Crystal	Symmetry	System	Method	Remark	Top optical phonon [cm⁻¹]	measured
magnesium tin nitride (MgSnN2)	P3m1	-	LDA	doubtful; without LO-TO splitting	675	-
ScAu2NiO4	P-3m1	-	MACE-MPA-0 (machine-learned potential)	not the ground state; without LO-TO splitting	609	-
CrMoN2	P-3m1	-	revPBE	without LO-TO splitting	619	-
InGaSb2	P3m1	-	CHGNet 0.3.0 (machine-learned potential)	without LO-TO splitting	143	-
B2 TiZn	-	-	PBE	without LO-TO splitting	222	-
ordered Hg0.5Zn0.5Se0.5Te0.5	P3m1	-	PBE	without LO-TO splitting	193	-
MnFeF4	Cmmm	-	PET-OMat-S (machine-learned potential)	without LO-TO splitting	459	-
PbTi2HfS6	P4/mmm	-	PET-OMAD-S (machine-learned potential)	without LO-TO splitting	423	-
tin antimonide (SnSb)	P4/mmm	uniaxially strained by +1.5% along [110]	PET-OMAD-S (machine-learned potential)	without LO-TO splitting	124	-
Cd4AlVO8	P2/m	-	SevenNet-l3i5 (machine-learned potential)	without LO-TO splitting	640	-
indium monophosphide (InP)	-	uniaxially strained by -1% along [111]	GFN1-xTB (tight binding)	without LO-TO splitting	337	unstrained InP (zinc blende (B3), F-43m): highest zone-centre phonon 306.9 cm⁻¹ (confocal micro-Raman)
CeNiPdAl3	P63/mmc	-	PET-OMat-S (machine-learned potential)	without LO-TO splitting	442	-
ordered In0.75Al0.25P0.5Sb0.5	R3m	-	PBE	without LO-TO splitting	323	-
CdI2-type palladium ditelluride	-	uniaxially strained by -2% along [1-100]	PBEsol	without LO-TO splitting	186	-
Ti3AlGe2	P63/mmc	-	PET-MAD-S 1.6 (machine-learned potential)	without LO-TO splitting	364	-
NbN	I41md	-	PET-OMat-S (machine-learned potential)	without LO-TO splitting	556	-
TiAl3N4	P-43m	-	SevenNet-l3i5 (machine-learned potential)	without LO-TO splitting	582	-
TiAl	P-6m2	-3% biaxial strain in the (0001) plane	LDA	without LO-TO splitting	355	-
calcium titanium trioxide (CaTiO3)	P4mm	with the lattice vectors of PbTiO3	PBEsol	without LO-TO splitting	670	-
B2AlP2As	P3m1	-	PBE	without LO-TO splitting	740	-
TiTaCN	P4/mmm	-	PBEsol	without LO-TO splitting	634	-
CrPb2O5	C2/m	uniaxially strained by +0.8% along [100]	r2SCAN	without LO-TO splitting	906	-
Mo2Co	Fm-3m	-	SevenNet-l3i5 (machine-learned potential)	not the ground state; without LO-TO splitting	230	-
Ag2Hf2O5	P4/mmm	-	MACE-MPA-0 (machine-learned potential)	without LO-TO splitting	755	-